Simulation summary

MnWN2 (space group P63/mmc) / MGGAC / density of states within about 0.2 eV of the Fermi level: 0.504 states/eV per atom / largest spin moment on one atom: 3.331 μB
L21 NbCo2Al, external pressure of 4 GPa / PBEsol / density of states within about 0.2 eV of the Fermi level: 0.405 states/eV per atom / mean Fermi velocity: 2.897 10⁵ m/s / largest spin moment on one atom: 0.981 μB; vs measured: NbCo2Al (Fm-3m) at ambient pressure: ordered moment = 0.67 μB (for Co)
delta-WN (space group P-6m2) / HSE06 / density of states within about 0.2 eV of the Fermi level: 0.421 states/eV per atom / mean Fermi velocity: 8.640 10⁵ m/s
Y2AuPd3 (space group P4mm) / HSE06 (remark: doubtful) / density of states within about 0.2 eV of the Fermi level: 0.308 states/eV per atom
NiRu7 (space group P-6m2), -1% equibiaxial strain in (10-10) / SCAN / density of states within about 0.2 eV of the Fermi level: 1.043 states/eV per atom
MgHfCo2 (space group Fm-3m) / r2SCAN+SOC / density of states within about 0.2 eV of the Fermi level: 0.207 states/eV per atom
Ag5Cu3 (space group I4mm), under uniaxial strain of -2% in the [100] direction / r2SCAN / density of states within about 0.2 eV of the Fermi level: 0.249 states/eV per atom / energy relative to the unstrained cell: 1.316 meV/atom / uniaxial stress, positive in tension: -1.407 GPa
PdHgCu3 (space group C2/c) / r2SCAN / density of states within about 0.2 eV of the Fermi level: 0.286 states/eV per atom
Co2PdGeSi2 (space group P4/mmm), external pressure of 3 GPa / PBEsol+SOC (remark: doubtful: the result may owe much to the strain of another method's geometry) / density of states within about 0.2 eV of the Fermi level: 0.631 states/eV per atom
LaNiO3 (space group Imma) / MVS / density of states within about 0.2 eV of the Fermi level: 0.368 states/eV per atom
Mn2P (space group I4/mcm) / mTASK / density of states within about 0.2 eV of the Fermi level: 0.967 states/eV per atom
Ni2RhAl3 (space group P3m1) / AM05 / density of states within about 0.2 eV of the Fermi level: 0.580 states/eV per atom
Pt8Al (space group I4/mmm), -1% uniaxial strain along [001] / SCAN / density of states within about 0.2 eV of the Fermi level: 0.839 states/eV per atom
Co3Si (space group Cmcm) / LDA / density of states within about 0.2 eV of the Fermi level: 0.594 states/eV per atom / spin polarisation near the Fermi level: -25.82 % / largest spin moment on one atom: 1.609 μB
ZrPt6Ag (space group P4/mmm), +1.2% equibiaxial strain in (001) / HSE06 / density of states within about 0.2 eV of the Fermi level: 0.644 states/eV per atom
Au8Li (space group I4/mmm) / rMGGAC / density of states within about 0.2 eV of the Fermi level: 0.267 states/eV per atom
In3Al2P5 (space group C2/m), +2.4% equibiaxial strain in (001) / HSE06 / density of states within about 0.2 eV of the Fermi level: 0.360 states/eV per atom
Ga2B3N4As (space group Imm2), lattice parameters set to Al2B3N4As values / rev-vdW-DF2 / density of states within about 0.2 eV of the Fermi level: 0.141 states/eV per atom
HfZr4Zn5 (space group P4/mmm), under uniaxial strain of -0.8% in the [100] direction / PBEsol / density of states within about 0.2 eV of the Fermi level: 0.272 states/eV per atom / energy relative to the unstrained cell: 0.276 meV/atom / uniaxial stress, positive in tension: -0.617 GPa
CoCrCl6 (space group R-3) / PBEsol+SOC / density of states within about 0.2 eV of the Fermi level: 0.764 states/eV per atom / largest spin moment on one atom: 2.506 μB / largest orbital moment on one atom, in size: 0.162 μB
Ti7GaN2 (space group Fm-3m) / rMS-RPBEl / density of states within about 0.2 eV of the Fermi level: 1.022 states/eV per atom
Hf4WN4 (space group I4/m), +3.6% biaxial strain parallel to (100), zero out-of-plane strain / LDA / density of states within about 0.2 eV of the Fermi level: 0.224 states/eV per atom
Ag2MnGeSe4 (space group I-42m) / LDA / density of states within about 0.2 eV of the Fermi level: 0.150 states/eV per atom / spin polarisation near the Fermi level: 50.91 % / largest spin moment on one atom: 4.111 μB
L11 PtCo / LDA+SOC / density of states within about 0.2 eV of the Fermi level: 1.151 states/eV per atom / largest spin moment on one atom: 1.772 μB / largest orbital moment on one atom, in size: 0.094 μB; vs measured: PtCo (P4/mmm): ordered moment = 1.7 μB (powder, for Co, neutron diffraction)